First-principles data

formula; space group; case; theory; remark; bulk modulus [GPa]; expt.
S; Pmma, No. 51; -; MACE-MPA-0 (machine-learned potential); doubtful: it relaxed to a cell whose proportions differ from the given one's by over 8%; 20; S (amorphous, glassy): bulk modulus = 7.9 GPa (273 K)
BaCaZr2O6; Pm; -; MACE-MPA-0 (machine-learned potential); doubtful; 128; -
Sn₃P₄; P6₃/m, No. 176; -; LDA; -; 45; -
NaGaSe2; I4/mcm; -; PET-OMat-S (machine-learned potential); -; 26; -
Ag2CdIn; Pmm2; -; PBE; -; 65; -
CoHfO3; R3c; -; MACE-MPA-0 (machine-learned potential); -; 164; -
Ir₂CoPdSi₈; R3̄m, No. 166; -; MACE-MPA-0 (machine-learned potential); -; 166; -
PdPtI4; Pc; -; MACE-MPA-0 (machine-learned potential); -; 9; -
fcc Cu; -; -; PET-OMat-S (machine-learned potential); -; 145; bulk modulus = 142 GPa (fcc)
L11 PtAg; R-3m; -; PET-OMat-S (machine-learned potential); -; 159; -
In₆NP₃Sb₂; P3m1, No. 156; -; MACE-MPA-0 (machine-learned potential); -; 57; -
Be5Zr; P6/mmm; -; PBE; -; 127; -
TiC; Fm3̄m, No. 225; on the lattice of VC; r2SCAN; -; 426; unstrained TiC (rock-salt, Fm-3m): bulk modulus = 242 GPa
ordered Sn₀.₅Si₀.₅O₂; P4̄2₁m, No. 113; on the lattice of SnGeO4; PBEsol; -; 138; -
rutile HfO₂; -; -; LDA; doubtful; 243; HfO2 (PbCl2 type, Pnma): bulk modulus = 340 GPa
alpha-LiBi; -; -; PBE; -; 36; -
TaSbO₅; Pm, No. 6; -; LDA; -; 191; -
GaAlNP; P3m1; -; SevenNet-l3i5 (machine-learned potential); -; 96; -
ordered CuGa₀.₅Al₀.₅O₂; P3̄m1, No. 164; -; PBEsol; -; 174; -
Pt2InSb; Pmn21; -; PET-OMAD-S (machine-learned potential); -; 133; -
ScN; Fm3̄m, No. 225; on the lattice of TiN; SevenNet-0 (machine-learned potential); -; 445; ScN (Fm-3m): bulk modulus = 221 GPa (powder, synchrotron XRD in a diamond anvil cell to 53.9 GPa)
ordered Hg₀.₄Cd₀.₆S₀.₈Se₀.₂; R3m, No. 160; -; PET-MAD-S 1.6 (machine-learned potential); -; 56; -
Mn₆PbGeC₂; P4/mmm, No. 123; -; MACE-MPA-0 (machine-learned potential); -; 118; -
Li₂CdPb; Fm3̄m, No. 225; -; PET-OMat-S (machine-learned potential); -; 32; -
Sc₂RuFeO₆; R3, No. 146; -; SevenNet-0 (machine-learned potential); -; 147; -
ordered Cd₀.₂₅Zn₀.₇₅Te; P4̄3m, No. 215; -; PBEsol; -; 48; -
TiTaRuPt; Pmmm, No. 47; -; PET-OMat-S (machine-learned potential); -; 217; -
PtS2; P-3m1; -; PBE+D3(BJ); -; 62; -
Fe₂IrPd; P4/mmm, No. 123; -; MACE-MPA-0 (machine-learned potential); not the ground state; 167; -
Sr₂HfSnO₆; P4/m, No. 83; -; MACE-MPA-0 (machine-learned potential); -; 145; -
InC; Fm3̄m, No. 225; on the lattice of InN; r2SCAN; -; 206; -
W; Im3̄m, No. 229; -; PBE; -; 314; bulk modulus = 310 GPa (soft)